Task: estimate the HSE06 hybrid DFT result for B$_4$P$_2$AsSb in P$\bar{4}$m2 (remark: without LO-TO splitting).
Answer: highest-frequency Γ mode without LO–TO splitting 772 cm-1

Q: What does HSE06 hybrid DFT give for Ni$_4$GaGe$_3$ in Im$\bar{3}$m (remark: without LO-TO splitting)?
A: The highest-frequency Γ mode without LO–TO splitting is 226 cm-1.

Task: estimate the PET-OMAD-S (machine-learned potential) result for SnGe$_4$C in P3m1 (remark: without LO-TO splitting).
Answer: highest-frequency Γ mode without LO–TO splitting 608 cm-1

Q: What does DFT (PBEsol) give for SrAuZnGa$_2$ in I$\bar{4}$m2 (remark: without LO-TO splitting)?
A: The highest-frequency Γ mode without LO–TO splitting is 202 cm-1.

Q: What does r2SCAN meta-GGA give for Ca$_3$ZnO$_4$ in Pm (remark: without LO-TO splitting)?
A: The highest-frequency Γ mode without LO–TO splitting is 519 cm-1.

Task: estimate the PET-OMat-S (machine-learned potential) result for Cs$_2$PbZn$_2$Se$_3$S in Cm (remark: without LO-TO splitting).
Answer: highest-frequency Γ mode without LO–TO splitting 232 cm-1

Task: estimate the MACE-MPA-0 (machine-learned potential) result for lead(II) metavanadate in C2/m (remark: doubtful: it relaxed to a cell whose proportions differ from the given one's by over 8%; without LO-TO splitting).
Answer: highest-frequency Γ mode without LO–TO splitting 968 cm-1

Q: What does r2SCAN meta-GGA give for Ba$_4$SbICl$_4$ in Cm (+1% uniaxial strain parallel to [010]) (remark: without LO-TO splitting)?
A: The highest-frequency Γ mode without LO–TO splitting is 187 cm-1.

Measurements on MgNb2O6 (Pbcn) find a highest zone-centre phonon of 906.8 cm⁻¹ (powder, doped, Raman).
Q: What does r2SCAN meta-GGA give for magnesium metaniobate in C2/m (remark: without LO-TO splitting)?
A: The highest-frequency Γ mode without LO–TO splitting is 871 cm-1.

Task: estimate the SevenNet-l3i5 (machine-learned potential) result for SrAlSi$_2$ in P$\bar{3}$m1 (remark: without LO-TO splitting).
Answer: highest-frequency Γ mode without LO–TO splitting 312 cm-1

Q: What does HSE12s give for VGaF$_6$ in R$\bar{3}$ (remark: without LO-TO splitting)?
A: The highest-frequency Γ mode without LO–TO splitting is 690 cm-1.

As measured, HfS2 (P-3m1) has a highest zone-centre phonon of 336 cm⁻¹ (single crystal, Raman scattering).
Q: What does vdW-DF give for hafnium(IV) sulfide in Pca2$_1$ (remark: without LO-TO splitting)?
A: The highest-frequency Γ mode without LO–TO splitting is 372 cm-1.

Q: What does MACE-MPA-0 (machine-learned potential) give for Ga$_3$B$_4$P$_7$ in I$\bar{4}$m2 ((100)-plane biaxial strain: -3%, cell clamped out of plane) (remark: without LO-TO splitting)?
A: The highest-frequency Γ mode without LO–TO splitting is 553 cm-1.

Task: estimate the rVV10 result for Hf$_2$SnSe$_4$Te$_2$ in P3m1 (remark: without LO-TO splitting).
Answer: highest-frequency Γ mode without LO–TO splitting 207 cm-1

Task: estimate the r2SCAN meta-GGA result for MgYAu$_2$Cd$_2$ in P$\bar{3}$m1 (+1.5% (0001) biaxial strain) (remark: without LO-TO splitting).
Answer: highest-frequency Γ mode without LO–TO splitting 235 cm-1

Task: estimate the PET-OMat-S (machine-learned potential) result for Pd2CoAu in P4/mmm (remark: without LO-TO splitting).
Answer: highest-frequency Γ mode without LO–TO splitting 223 cm-1

Task: estimate the PET-OMat-S (machine-learned potential) result for PdAuCuSn2 in P3m1 (remark: without LO-TO splitting).
Answer: highest-frequency Γ mode without LO–TO splitting 187 cm-1

In the lab, unstrained YNbO4 (M fergusonite (monoclinic), C2/c) shows a highest zone-centre phonon of 832 cm⁻¹ (Raman-active modes only, Raman spectroscopy).
Task: estimate the HISS result for yttrium orthoniobate in P2/c (-1.2% uniaxial strain parallel to [100]) (remark: without LO-TO splitting).
Answer: highest-frequency Γ mode without LO–TO splitting 854 cm-1

Q: What does rVV10 give for C$_4$O$_6$ in P2$_1$/c (at 8 gigapascals) (remark: without LO-TO splitting)?
A: The highest-frequency Γ mode without LO–TO splitting is 1854 cm-1.

Q: What does DFT (PBEsol) give for SrAgPO$_4$ in I$\bar{4}$ (remark: without LO-TO splitting)?
A: The highest-frequency Γ mode without LO–TO splitting is 985 cm-1.

Task: estimate the HSE06 hybrid DFT result for MnRuNiAl in F$\bar{4}$3m (remark: without LO-TO splitting).
Answer: highest-frequency Γ mode without LO–TO splitting 301 cm-1

Task: estimate the DFT (PBEsol) result for SnGe3C2 in P3m1 (+1.6% biaxial strain in the (0001) plane) (remark: without LO-TO splitting).
Answer: highest-frequency Γ mode without LO–TO splitting 638 cm-1

Task: estimate the r2SCAN meta-GGA result for Sn$_3$Si$_5$GeC$_3$ in Cm (-3% (001) biaxial strain) (remark: without LO-TO splitting).
Answer: highest-frequency Γ mode without LO–TO splitting 730 cm-1

Q: What does r2SCAN meta-GGA give for HgCd$_4$SeTe$_4$ in R3m (-0.75% (0001) biaxial strain) (remark: without LO-TO splitting)?
A: The highest-frequency Γ mode without LO–TO splitting is 183 cm-1.